Simulation summary

rev-vdW-DF2 predicts that As2Te3 (space group Cm) has a theoretical density of 5.97 g/cm³ and an energy relative to the most stable decomposition products of 62 meV atom⁻¹. Measurements on As2Te3 (monoclinic, C2/m) find a density of 6 g/cm³ (single crystal, 293 K).
r²SCAN+U predicts that Ca2Fe3Sb2O12 (space group C2/m) has an enthalpy of formation of -2.01 eV atom⁻¹.
r2SCAN meta-GGA gives BiPt2Y5 (space group I4/mcm) an atomic volume of 26.2 Å³/atom.
r²SCAN+U+rVV10 gives CrF2O (space group Cc) an atomic volume of 10.6 Å³/atom.
r2SCAN meta-GGA predicts that Ba5LiNb4O15 (space group R-3m) has an atomic volume of 13.9 Å³/atom. In the lab, it shows a volume of 13.86 Å³/atom (298 K, diffraction).
r2SCAN meta-GGA predicts that Sc2(SO3)(SO4)2 (space group Cc) has an atomic volume of 14.2 Å³/atom.
r2SCAN meta-GGA predicts that Fe9S8 (space group Fm-3m) has an enthalpy of formation of -0.48 eV atom⁻¹.
r²SCAN+rVV10 predicts that antiperovskite OPbYb3 has a theoretical density of 11.44 g/cm³, an atomization energy per atom of 4.30 eV atom⁻¹ and a N(EF) of 0.322 per eV per atom.